First-principles data

LDA predicts that α-caesium lead bromide has a bulk modulus of 25 GPa. Experiment gives CsPbBr3 (orthorhombic perovskite, Pnma) a bulk modulus of 17.5 GPa (300 K, high-pressure synchrotron powder XRD).